Calculated properties

At the AM05 level, ordered Sc0.5Al0.5N [#156] shows a V/N of 12.3 Å³/atom.

According to DFT-LDA, HgAlGaS4 [#82] has a V/N of 21.3 Å³/atom.

According to r2SCAN meta-GGA, RuRh [P-3m1] has a V/N of 13.6 Å³/atom.

According to PET-MAD-S 1.6+D3(BJ) (machine-learned potential), Mg3Sb2 [#164] has a V/N of 25.5 Å³/atom. Experimentally, it has a volume of 26.18 Å³/atom (diffraction).

At the MS2 level, rock-salt PbTe [#225] shows a V/N of 33.6 Å³/atom. Experimentally, PbTe (Fm-3m) has a volume of 33.73 Å³/atom (diffraction).

At the r2SCAN meta-GGA level, body-centered cubic Nb shows a V/N of 18.0 Å³/atom. When Nb (Im-3m) is measured, the volume is 18.56 Å³/atom (diffraction).

At the DFT (PBE) level, Mo [#229] (under 10 GPa pressure) shows a V/N of 15.2 Å³/atom. Measurements on Mo (Im-3m) at ambient pressure find a volume of 15.57 Å³/atom (diffraction).

At the PET-OMAD-S (machine-learned potential) level, ordered Na0.5Li0.5Cl [#123] shows a V/N of 19.4 Å³/atom.

According to DFT (PBEsol), LuCuS2 [#156] has a V/N of 18.8 Å³/atom. In experiments on LuCuS2 (Pnma), the volume is 20.06 Å³/atom (diffraction).

At the DFT (PBEsol) level, CdZnO2 [R3m] shows a V/N of 13.9 Å³/atom.

At the r2SCAN meta-GGA level, Ti3NbCN3 [P4mm] shows a V/N of 10.0 Å³/atom.

According to DFT (PBE), ordered Hf0.25Zr0.75C [#221] has a V/N of 12.9 Å³/atom.

According to r2SCAN meta-GGA, BaAu2 [#191] has a V/N of 28.4 Å³/atom. In the lab, it shows a volume of 27.44 Å³/atom (diffraction).

At the MACE-MPA-0 (machine-learned potential) level, rock-salt CaS ((001) plane strained biaxially by +1.6%) shows a V/N of 24.0 Å³/atom. Measurements on unstrained CaS (Fm-3m) find a volume of 23.03 Å³/atom (diffraction).

At the r2SCAN meta-GGA level, CsCl-type CaPd [Pm-3m] shows a V/N of 21.7 Å³/atom.

According to DFT-LDA, CoIr2Al3 [P-3m1] has a V/N of 12.5 Å³/atom.